orthorhombic PtGe$_{2}$ (platinum digermanide) (No. 58), (100) slab, 8.6-Å-thick slab | DFT (PBE) | electron work function: 4.8 eV
tetragonal NiRuSi$_{2}$ (No. 123), (110) slab, 8.2-Å-thick slab | RPBE | electron work function: 4.5 eV
orthorhombic HfSiTa (No. 46), (010) slab, 12.6-Å-thick slab | DFT (PBEsol) | electron work function: 3.5 eV
TiMoTe4 (C2/m), sheet, 1 layer | rev-vdW-DF2 | electron work function: 5.2 eV
cubic GdSb (gadolinium antimonide) (No. 225), (001) slab, 15.3-Å-thick slab | DFT-LDA | electron work function: 4.3 eV
Mo$_{5}$W$_{2}$, film, in (001) orientation,, thickness ≈ 10 Å, indexed as {411} in the underlying cubic cell | optB88-vdW | electron work function: 4.1 eV
IrNiCuAl3 (P4mm), (110) surface, 6.3 Å film | DFT (PBE) | electron work function: 4.8 eV
1T-TiSe2 (P-3m1), sheet, 2 layers | r2SCAN+D3(BJ) | electron work function: 5.4 eV
orthorhombic InSe (indium monoselenide) (No. 58), (010) slab, 11.1-Å-thick slab | SCAN | electron work function: 4.3 eV [experiment: InSe (R3m): work function 4.5 eV ((001) face, XPS secondary-electron cutoff)]
ordered PtGe$_{0.5}$Si$_{0.5}$, film, in (001) orientation,, thickness ≈ 11 Å, indices referred to the ordered cell, Pb substituted for the outermost Si | DFT (PBEsol) | electron work function: 3.9 eV
cubic AgLi$_{2}$Sn (No. 225), (110) slab, 6.7-Å-thick slab | DFT (PBE) | electron work function: 3.9 eV
CoFe (Cmmm), (010) surface, 4.0 Å film | PW91 | electron work function: 3.6 eV
alpha-titanium, (0001) slab, 6.9-Å-thick slab | PW91 | electron work function: 3.9 eV [experiment: work function 4.45 eV (hcp, (0001) face)]
TiTaCo2Si2 (Pmn21), (100) surface, 7.3 Å film | DFT (PBE) | electron work function: 4.5 eV
Nb (niobium), film, in (001) orientation,, ~10 Å thick, outermost Nb replaced by Ta | r2SCAN meta-GGA | electron work function: 3.7 eV
rhombohedral CoNiSi$_{4}$ (No. 166), (11$\bar{2}$0) slab, 5.7-Å-thick slab | DFT (PBE) | electron work function: 5.0 eV
monoclinic ordered In$_{0.8}$Ga$_{0.2}$Te (No. 12), (100) slab, 18.6-Å-thick slab | r2SCAN meta-GGA | electron work function: 4.4 eV
tetragonal AlCoCuV (No. 99), (110) slab, 7.8-Å-thick slab | DFT (PBE) | electron work function: 4.6 eV
orthorhombic Si$_{4}$TaTi (No. 22), (110) slab, 4.1-Å-thick slab | DFT-LDA | electron work function: 4.4 eV
orthorhombic cobalt monophosphide, (001) slab, 10.9-Å-thick slab | DFT (PBE) | electron work function: 4.8 eV
orthorhombic AlCuRu$_{2}$ (No. 31), (100) slab, 4.3-Å-thick slab | DFT (PBEsol) | electron work function: 4.8 eV
B20 nickel monosilicide (No. 198), (001) slab, 6.8-Å-thick slab | r2SCAN meta-GGA | electron work function: 4.7 eV [experiment: NiSi (Pnma): work function 4.7 eV]
TiGeSi (Imm2), (010) surface, 7.0 Å film | DFT-LDA | electron work function: 4.5 eV
monoclinic FeNi$_{2}$Pd$_{2}$Pt (No. 5), (100) slab, 4.3-Å-thick slab | DFT (PBE) | electron work function: 5.0 eV